At the PBEsol+U level, triclinic WCuO4 (remark: not the ground state) shows a maximum local spin moment of 0.001 Bohr magnetons. When it is measured, the ordered moment is 0.67 μB (for Cu).